Calculated properties

With HSE, we obtain for cubic Co1 S1 Sb1 (P2_13) a theoretical E_g (direct) of 1.59 eV, a theoretical energy gap including spin-orbit interaction of 1.33 eV and a theoretical lowest direct energy gap with spin–orbit effects of 1.56 eV. Experimentally, Co1 S1 Sb1 (Pbca) has a band gap of 0.62 eV (single crystal, 10 K, absorption edge in optical conductivity) and a band gap of 0.69 eV (polycrystal, Arrhenius slope of the intrinsic resistivity above 700 K).